compound & space group & system & theory & remark & result & observed \\
\hline
W2MoSi6 & C2/m & As_Si center (next to 3 Mo, 5 Si and 2 W), 1 in 18 & GGA-PBEsol & doubtful: it includes the strain energy of another functional's geometry & substitution energy E_sub 1.2 eV & - \\
GeSi2N4 (010) & P21/m & 7.4 Å film & revPBE+D3 & - & IP 5.6 eV & - \\
L12 Fe3Pd (111) & Pm-3m & 8.6 Å film & GGA-PBE & - & workfunction 4.7 eV & - \\
Cd2ZnS3 (100) & C2 & 18.0 Å film & PET-OMat-S (machine-learned potential) & - & γ_surf 0.4 J m-2 & - \\
CsMn2P2 & I4/mmm & - & GGA-PBEsol & - & magnetic moment 0.7 Bohr magnetons per atom & - \\
Ta3B4 (010) & Immm & 4.9 Å film & GGA-PBEsol & - & DOS near EF (about ±0.2 eV) 0.692 states/eV per atom & - \\
Hf2NbN3 & P-3m1 & W_Nb center, 1 in 4 & revPBE & - & DOS near EF (about ±0.4 eV) 0.348 states/eV per atom & - \\
FeCu4Al5 & P4/mmm & (101) surface, 5.7 Å film & GGA-PBEsol & doubtful & DOS near EF (about ±0.2 eV) 0.573 states/eV per atom & - \\
ZrNi4Zn & F-43m & - & r²SCAN & - & DOS near EF (about ±0.4 eV) 0.640 states/eV per atom & - \\
InTeI & P21/c & two-dimensional crystal, 2 layers & r2SCAN+D3(BJ) & - & IP 6.4 eV & - \\
Ga2S2Te & I41md & As_Te center, 12.5% As & GGA-PBEsol & - & calculated largest energy gap near the Fermi level 1.452 eV; calculated energy separation between the highest filled and lowest empty states 0.535 eV & - \\
MgCdZn4O6 & Cm & O_i× center, 24-atom cell, from the pure elements & GGA-PBEsol & - & formation energy 1.6 eV & - \\
TaNbGa6 & C2/m & Va_Ga× center (next to 8 Ga, 3 Nb and 1 Ta), 24-atom cell, from the pure elements & MACE-MPA-0 (machine-learned potential) & - & formation energy 1.0 eV & - \\
FeNiAs4 & R-3m & Ge substituting for As (4-fold site), 1 in 16 & PET-OMat-S (machine-learned potential) & - & substitution energy E_sub 0.0 eV & - \\
Mo4Se3STe4 & - & two-dimensional crystal & GGA-PBE & - & mean distance to the closest neighbouring atom 2.568 angstrom; vertical height h between the lowest and highest atoms 3.539 angstrom; unit cell dimension a 6.835 angstrom; average distance between S and its 3 nearest neighbours 2.427 angstrom; average distance between Se and its 3 nearest neighbours 2.563 angstrom & - \\
3R-tungsten(IV) sulfide & R3m & two-dimensional crystal, 2 layers & GGA-PBE & doubtful & IP 5.2 eV & WS2 (R3m): ionisation energy = 5.74 eV (film, 1 layer) \\
CdSiCS (11-20) & P3m1 & 5.0 Å film & GGA-PBEsol & - & calculated energy band gap 0.0 eV & - \\
Bi2SSeTe & R3m & - & PW91 & doubtful: the gap is so narrow that the bands may be inverted & directional harmonic mean hole mass ⟨1/mh*⟩⁻¹ 0.184 m₀ & - \\
CoCu & P-6m2 & (11-20) surface, 8.6 Å film & GGA-PBEsol & - & mean distance to the closest neighbouring atom 2.368 angstrom; extent of the slab's atomic coordinates along the surface normal 7.382 angstrom; shortest nearest-neighbor distance 2.281 angstrom & - \\
CdGeBi2 & P-4m2 & - & BLYP & - & DOS near EF (about ±0.4 eV) 0.577 states/eV per atom & - \\
KNa3Se2 & C2/m & - & GGA-PBE & - & electron effective mass 0.25 m₀ & - \\
NiCoS2 (10-10) & P-3m1 & 11.6 Å film & GGA-PBE & doubtful: it includes the strain energy of another functional's geometry & γ_surf 0.4 J m-2 & - \\
orthorhombic dibarium silicate & - & Va_Ba× center (20-fold site), 28-atom cell, from the pure elements & MACE-MPA-0 (machine-learned potential) & - & formation energy 7.4 eV & - \\
Sb4Se3Te2S & Pm & - & PET-OMat-S+D3(BJ) (machine-learned potential) & - & average volume per atom 28 Å³/atom & - \\